DFT results

Task: estimate the r2SCAN+U result for Sr₂Mn₂O₅ (strontium manganese oxide) (space group Ama2, #40).
Answer: formation energy -2.57 eV per atom

Task: estimate the DFT (PBE) result for MnBi (space group P63/mmc).
Answer: formation energy 0.23 eV per atom
In the lab, it shows a formation enthalpy of -19.61 kJ/mol (powder).

Task: estimate the DFT (PBE) result for Cs₄MgSb₂ (cesium magnesium antimonide) (space group R3̄m, #166).
Answer: formation energy -0.43 eV per atom

Task: estimate the DFT (r2SCAN) result for K2HfZr3O9 (space group R3m).
Answer: formation energy -3.32 eV per atom

Q: What does DFT (PBE) give for K₇AsTe₂ (space group P6₃/mmc, #194)?
A: The formation energy is -0.74 eV per atom.

Task: estimate the DFT (r2SCAN) result for LiBeRuO4 (space group Pnma).
Answer: formation energy -1.85 eV per atom

Q: What does DFT (r2SCAN) give for RbPF₆ (space group P6₃/mmc, #194)?
A: The formation energy is -3.02 eV per atom.

Q: What does r2SCAN+rVV10 give for PbSnF₈ (lead tin fluoride) (space group I4̄m2, #119)?
A: The formation energy is -2.39 eV per atom.

Q: What does DFT (r2SCAN) give for Cs₂PbHgF₆ (cesium lead mercury fluoride) (space group Fm3̄m, #225)?
A: The formation energy is -2.30 eV per atom.

Task: estimate the r2SCAN+rVV10 result for CuGaSi₂As₄ (space group I4̄2m, #121).
Answer: formation energy -0.17 eV per atom

Task: estimate the DFT (r2SCAN) result for OsO3 (space group Fd-3m).
Answer: formation energy -0.96 eV per atom

Q: What does DFT (PBE) give for Ti₆CuAl intermetallic (space group P6̄m2, #187)?
A: The formation energy is -0.12 eV per atom.